Task: estimate the GGA-PBEsol result for trigonal Ag2 Al4 Cu1 Ir1 (P3m1, #156) (remark: without LO-TO splitting).
Answer: highest zone-center phonon frequency 378 cm⁻¹

In the lab, unstrained Ni0.5Pt0.5 (alloy, Fm-3m) shows an ordered moment of 0.28 μB (for Ni, magnetic diffuse neutron scattering).
Task: estimate the HSE result for tetragonal Ni1 Pt1 (P4/mmm, #123) (on the lattice of RuPt).
Answer: density of states within about 0.2 eV of the Fermi level 0.402 states/eV per atom, spin polarisation near the Fermi level -40.88 % and largest spin moment on one atom 1.324 μB

Task: estimate the GGA-PBEsol result for orthorhombic germanium disulfide (Fdd2, #43) (remark: without LO-TO splitting).
Answer: highest zone-center phonon frequency 428 cm⁻¹

In experiments on CuAlO2 (delafossite 3R, R-3m), the highest zone-centre phonon is 773 cm⁻¹ (powder, 300 K, Raman spectroscopy).
Task: estimate the r²SCAN result for tetragonal copper aluminum oxide (I4̄2d, #122) (remark: without LO-TO splitting).
Answer: highest zone-center phonon frequency 800 cm⁻¹